Calculated properties

Crystal	Space group	System	Functional	Calculated maximum bandgap in the neighbourhood of the Fermi energy [eV]	Calculated gap between the highest occupied and lowest unoccupied levels [eV]	experiment
AgCu2PS4	Pmn21	Au substituting for P, 1 in 4	hybrid DFT (HSE06)	1.593	0.457	-
monoclinic Cd2MgS3	Cm, no. 8	-	hybrid DFT (HSE06)	2.784	2.784	-
InTaO4	Pnc2	-	hybrid DFT (HSE06)	5.087	5.087	-
Ba2MgSeO6	Fm-3m	neutral O vacancy, 40-atom cell	hybrid DFT (HSE06)	2.318	2.318	-
In3Si3PTe8	C2/m	far pair	r2SCAN+D3(BJ)	0.630	0.000	-
MgZn2O3	C2221	Ca substituting for Mg, 1 in 8	GW (G0W0 from HSE06)	3.955	3.955	MgZn2O3 (alloy, P63mc): band gap = 3.99 eV (film, optical transmission)
K2Li2SeTe	P4mm	neutral Se vacancy, 48-atom cell	DD-r2SCANH	2.237	2.236	-
monoclinic Al3InMg2O8	C2/m, no. 12	-	hybrid DFT (HSE06)	5.333	5.333	-
Rb4Zn2PbSn	Amm2	-	DSH	0.878	0.878	-
monoclinic Ga2Ag2Se3Po	C2, no. 5	neutral vacant selenium site (Va_Se) (site 1 of 2), 32-atom simulation cell	MGGAC	0.754	0.754	-
triclinic Zn2Hg2CdTe5	P1, no. 1	-	DFT (r2SCAN)	0.464	0.464	-
chalcopyrite copper aluminum disulfide	-	-	r2SCAN+D3(BJ)-ATM	2.270	2.270	band gap = 3.5 eV (optical absorption and thermoreflectance)
InGa2Al5N8	P3m1	Sn substituting for In, 1 in 4	hybrid DFT (HSE06)	2.362	0.000	-
triclinic Ga5In2Sb7	P1, no. 1	neutral vacant gallium site (Va_Ga) (site 5 of 5), 28-atom simulation cell	hybrid DFT (HSE06)	0.427	0.000	-
monoclinic AgGeAsO5	C2/c, no. 15	neutral vacant silver site (Va_Ag), 32-atom simulation cell	r2SCAN+rVV10	1.451	0.000	-
chalcopyrite lithium aluminum telluride	-	zinc-on-aluminum substitution (Zn_Al), 1 out of 10	hybrid DFT (HSE06)	2.979	0.000	-